DFT results

According to RS-DDH, MgAcGeBr [#166] has a computed direct band gap of 1.783 eV.

At the DD-r2SCANH level, Na₂TlPSe₄ [#121] shows a computed direct band gap of 3.285 eV.

When CdSiO3 (P21/c) is measured, the band gap is 5.1 eV (powder, 10 K, synchrotron UV-VUV luminescence excitation edge). According to GW (G0W0 from HSE06), CdSiO₃ [#148] has a computed direct band gap of 5.024 eV.

At the HSE level, Cu2CdGeTe2Se2 [C2] shows a computed direct band gap of 0.817 eV and a directionally averaged hole effective mass (harmonic mean) of 0.206 m0.

According to HSE, K₂Te (potassium telluride) [#63] has a computed direct band gap of 1.933 eV.

At the HSE12s level, NaAg₃HfS₄ (sodium silver hafnium sulfide) [#215] (+2.25% shear deformation between [001] and [110]) shows a computed direct band gap of 3.051 eV.

At the GGA-PBEsol level, AlGa₂P₂Sb [#8] (ε_biax = -1% in the (100) plane) shows a computed direct band gap of 0.689 eV.

When unstrained CuAlS2 (I-42d) is measured, the band gap is 3.5 eV (optical absorption and thermoreflectance). According to GGA-PBEsol, chalcopyrite CuAlS2 [I-42d] (+2% uniaxial strain along [001]) has a computed direct band gap of 1.720 eV.

According to HISS, K₄H₃F [#139] (at 6 GPa) has a computed direct band gap of 5.395 eV.

At the r2SCAN0 level, Ca₂AlGeP [#11] shows a computed direct band gap of 1.304 eV.

Measurements on unstrained SnO2 (P42/mnm) find a band gap of 3.6 eV (300 K, optical). According to GGA-PBEsol, pyrite-type SnO2 [Pa-3] (+2.25% shear strain between [110] and [001]) has a computed direct band gap of 0.869 eV.

At the HSE level, Ag₂InGaSe₂Te₂ [#5] shows a computed direct band gap of 1.137 eV.

At the HSE03 level, ordered Ge₀.₂₅Si₀.₇₅ [#115] (at 1.5 GPa) shows a computed direct band gap of 1.054 eV.

According to r²SCAN, ZrOsIrAl [F-43m] has a computed direct band gap of 0.601 eV.

At the r²SCAN level, Bi₄Se₃O₄ [#38] shows a computed direct band gap of 1.235 eV.

According to r²SCAN, AgCuBi₂S₂Te₂ [#5] has a computed direct band gap of 0.500 eV.